DFT results

PbSi5C6 [P31m, #157], (10-10) facet, 9.6 Å thick film
functional: LDA
electron affinity: 4.61 eV

MgCd3SSe3 [R3m]
functional: GGA-PBEsol
frequency of the lowest Γ-point optical mode (negative values denote imaginary frequencies): 28.56 cm⁻¹

ordered Ge0.4Si0.6 [Imm2, #44], Sb_Ge center (site 2 of 4), 1 of 12 replaced
functional: LDA
remark: doubtful: it includes the strain energy of another functional's geometry
substitutional energy: 0.93 eV

ω-WB2, neutral V_B center (site 3 of 3), 48-atom host supercell
functional: GGA-PBEsol
mean outward relaxation of the nearest neighbours around the defect: -0.088 Å
maximum change in position of a host atom: 0.088 Å

NaNbO3 [R3c], (11-20) surface, 10.8 Å film
functional: HSE06@PBE
theoretical direct gap Eg,dir: 4.530 eV
experiment: bulk NaNbO3 (Pbcm): smallest direct gap = 4.45 eV (295 K, spectroscopic ellipsometry)

Al2InGaO6 [P-3m1], (10-10) surface, 5.4 Å film
functional: revPBE
electron affinity: 4.13 eV

Pt2SSe3 [P2/m], sheet, 1 layer
functional: PET-OMat-S (machine-learned potential)
remark: doubtful: it includes the strain energy of another functional's geometry
E_f: -0.38 eV per atom

BiLaSr [I4/mmm, #139], (100) facet, 9.8 Å thick film
functional: GGA-PBE
surface energy γ: 0.61 J/m²

ZrGeSi4N8 [Pm, #6]
functional: PBE0
remark: doubtful: it includes the strain energy of another functional's geometry
alloy formation enthalpy from the Pm parent compounds GeSi2N4 and ZrSi2N4: 28.16 meV/atom

NaH3SO5 [Cc, #9]
functional: MACE-MPA-0 (machine-learned potential)
E_f: -1.54 eV per atom
experiment: formation enthalpy = -1420 kJ/mol (monoclinic, 298 K)

ReSb4 [P-1]
functional: GGA-PBEsol
V/N: 26.0 Å3/atom

NiCo2Si6 [I4/mmm, #139], (101) facet, 3.7 Å thick film
functional: GGA-PBE
mean density of states in a window of roughly ±0.2 eV centred on EF: 0.477 states/eV per atom

w-BN, (11-20) facet, 3.8 Å thick film
functional: HSE03
theoretical band-gap energy: 3.23 eV
experiment: bulk BN (phase not stated): band gap = 6.4 eV (300 K, indirect)

HInO2 [Pmn2_1, #31], (100) facet, 9.8 Å thick film
functional: LDA
separation of the film's two opposite outermost atomic planes: 8.414 Å

GaIn4P3Sb2 [R3m, #160]
functional: GGA-PBEsol
bulk modulus: 55 GPa

IrRu [R-3m, #166]
functional: GGA-PBEsol
mean density of states in a window of roughly ±0.2 eV centred on EF: 0.879 states/eV per atom
average band velocity magnitude at EF: 7.093 10⁵ m/s

LuLaO3 [P2_1/m, #11], (010) facet, 7.5 Å thick film
functional: GGA-PBE
surface energy γ: 0.94 J/m²

rock-salt PbSe [Fm-3m, #225], Cl_Se center, 1 of 16 replaced
functional: SCAN
remark: doubtful: it includes the strain energy of another functional's geometry
substitutional energy: -0.23 eV

CuNiCo [I4mm, #107], (100) facet, 6.2 Å thick film
functional: GGA-PBE
work function φ: 4.44 eV

orthorhombic MnP [Pnma, #62], (001) facet, 5.8 Å thick film
functional: GGA-PBE
average nearest-neighbor distance: 2.280 Å
separation of the film's two opposite outermost atomic planes: 5.174 Å
minimum interatomic distance: 2.249 Å

MgSi [P-1, #2], Zn_Mg center (site 2 of 3), 1 of 18 replaced
functional: RPBE+D3
mean density of states in a window of roughly ±0.4 eV centred on EF: 0.271 states/eV per atom

half-Heusler PtTiGe [F-43m, #216], Au_Pt center, 1 of 8 replaced
functional: GGA-PBE
cell parameter a: 6.005 Å
doped-site bond distance d_avg, averaged over the 8 nearest neighbours: 2.644 Å
volume change per atom: 0.862 %

GeZrO4 [Cmmm, #65], (100) facet, 13.1 Å thick film
functional: HSE06@PBE
theoretical direct gap Eg,dir: 2.813 eV

GeSb2Se2Te2 [R3m, #160], isolated sheet, 2 layers thick
functional: LDA
remark: doubtful
work function φ: 5.37 eV

AlGaAsSb [Pm, #6], neutral Al_Sb center (site 2 of 2), 32-atom host supercell
functional: GGA-PBEsol
mean outward relaxation of the nearest neighbours around the defect: -0.144 Å
maximum change in position of a host atom: 0.344 Å

ordered PdTe0.5Se1.5 [P2_1, #4], neutral Pd_Te center, 24-site supercell, all Δμ = 0 relative to the elemental phases
functional: GGA-PBEsol
remark: doubtful: it includes the strain energy of another functional's geometry
formation energy: 1.83 eV

ordered Sc0.5In0.5N [R-3m, #166], (10-10) facet, 3.8 Å thick film
functional: GGA-PBEsol
surface energy γ: 1.77 J/m²

ordered W0.5Mo0.5O3 [P4cc, #103]
functional: GGA-PBEsol
theoretical largest gap near EF: 0.808 eV
theoretical occupied-unoccupied gap: 0.808 eV

ordered Sn0.125Ge0.25Si0.625 [Pm, #6]
functional: MACE-MPA-0 (machine-learned potential)
E_f: 0.06 eV per atom

MgBe5B4O12 [P2/m]
functional: MACE-MPA-0 (machine-learned potential)
V/N: 7.6 Å3/atom

NiCoFe [I4mm, #107]
functional: MEAM (force field)
single-crystal elastic constant C44: 84.82 GPa

VWSi4 [Cmmm], (010) surface, 7.8 Å film
functional: r²SCAN
mean density of states in a window of roughly ±0.2 eV centred on EF: 0.582 states/eV per atom